Computed values

In the lab, LuTaO4 (P2/c) shows a volume of 11.92 Å³/atom (diffraction). LAK gives M'-lutetium orthotantalate (P2/c, No. 13) a mean atomic volume of 12.2 Å³ per atom. PET-OMat-S (machine-learned potential) predicts that Ru2CoPtSi8 (R3m) has a mean atomic volume of 14.9 Å³ per atom. MACE-MPA-0 (machine-learned potential) predicts that CoNiCuAl3 (Pm, No. 6) (-1.5% biaxial strain parallel to (010)) has a mean atomic volume of 12.1 Å³ per atom. PET-OMAD-S (machine-learned potential) predicts that AuInSn2 (P4mm) has a mean atomic volume of 23.3 Å³ per atom. DFT (PBEsol) gives CuAl2-type Zr2Rh a mean atomic volume of 19.2 Å³ per atom. When unstrained Zn3P2 (P42/nmc) is measured, the volume is 18.59 Å³/atom (diffraction). DFT (PBEsol) gives tetragonal trizinc diphosphide (-2% biaxial strain parallel to (100)) a mean atomic volume of 17.4 Å³ per atom. When unstrained LaCo5 (P6/mmm) is measured, the volume is 14.96 Å³/atom (diffraction). DFT (PBEsol) predicts that CaCu5-type LaCo5 (P6/mmm, No. 191) (-1% biaxial strain parallel to (0001)) has a mean atomic volume of 13.7 Å³ per atom. DFT (PBE) predicts that InBAsSb (Pmm2, No. 25) has a mean atomic volume of 23.7 Å³ per atom. PW91 gives AuScO2 (R-3m) a mean atomic volume of 14.1 Å³ per atom. DFT (PBEsol) gives CuGaW2O8 (P2, No. 3) (ε_[001] = -3.6%, uniaxial) a mean atomic volume of 10.5 Å³ per atom. r2SCAN meta-GGA predicts that ZnVAsO6 (Cm, No. 8) has a mean atomic volume of 11.9 Å³ per atom. DFT (PBEsol) predicts that PdNi6Cu2Sn3 (P-3m1) (at 3 GPa) has a mean atomic volume of 12.9 Å³ per atom. When K2S3 (Cmc21) is measured, the volume is 27.08 Å³/atom (diffraction). PET-OMAD-S (machine-learned potential) predicts that dipotassium trisulfide (Pnma, No. 62) has a mean atomic volume of 26.1 Å³ per atom. DFT (PBE) predicts that PbSnGe2 (P3m1, No. 156) has a mean atomic volume of 31.5 Å³ per atom. DFT (PBEsol) predicts that Cs2PbSe3 (C2/m) has a mean atomic volume of 40.2 Å³ per atom. As measured, unstrained WN (P-6m2) has a volume of 10.23 Å³/atom (diffraction). DFT-LDA predicts that hexagonal tungsten mononitride (P-6m2, No. 187) (-1.5% biaxial strain parallel to (0001)) has a mean atomic volume of 9.8 Å³ per atom. BLYP predicts that Ru2FeSi (Fm-3m) has a mean atomic volume of 13.5 Å³ per atom. DFT-LDA gives In7P2As5 (R3m, No. 160) a mean atomic volume of 26.8 Å³ per atom. SevenNet-0 (machine-learned potential) gives Os2P2NCl (Pc, No. 7) a mean atomic volume of 13.9 Å³ per atom. PET-OMat-S (machine-learned potential) gives Sc2TaNbO8 (P2, No. 3) a mean atomic volume of 12.0 Å³ per atom. DFT (PBEsol) predicts that Na2FeCdAs2 (P-4m2, No. 115) (magnetic moments reversed on every other (001) plane) has a mean atomic volume of 20.7 Å³ per atom. MACE-MPA-0 (machine-learned potential) gives MgPtTiO4 (Imma, No. 74) (ε_[001] = -1%, uniaxial) a mean atomic volume of 12.1 Å³ per atom. SevenNet-l3i5 (machine-learned potential) gives YScGa4N6 (Cm, No. 8) a mean atomic volume of 13.1 Å³ per atom. DFT-LDA predicts that NiCu3 (R-3m) (+1% biaxial strain in the (0001) plane) has a mean atomic volume of 10.7 Å³ per atom. In the lab, WP2 (Cmc21) shows a volume of 14.64 Å³/atom (diffraction). PBE+D3(BJ) gives WP2 (I4/mmm) a mean atomic volume of 13.3 Å³ per atom. In experiments on unstrained SrAu5 (P6/mmm), the volume is 21.10 Å³/atom (diffraction). DFT (PBE) predicts that SrAu5 (P6/mmm) (+1.5% uniaxial strain along [0001]) has a mean atomic volume of 22.0 Å³ per atom. DFT (PBEsol) predicts that TaTiSi (F-43m, No. 216) has a mean atomic volume of 18.7 Å³ per atom. DFT (PBE) predicts that CuAu-ordered InGaP2 (P-4m2, No. 115) has a mean atomic volume of 23.5 Å³ per atom. MACE-MPA-0 (machine-learned potential) gives Mn6ZnSnC2 (P4/mmm, No. 123) (ε_[100] = +1.2%, uniaxial) a mean atomic volume of 12.0 Å³ per atom. r2SCAN meta-GGA predicts that Al2AsBi (P3m1) has a mean atomic volume of 27.2 Å³ per atom. DFT (PBE) gives MoSb (P63/mmc, No. 194) a mean atomic volume of 21.6 Å³ per atom. MACE-MPA-0 (machine-learned potential) gives Sn2Si3Ge5 (I-4m2, No. 119) (+1.5% biaxial strain parallel to (100)) a mean atomic volume of 24.8 Å³ per atom.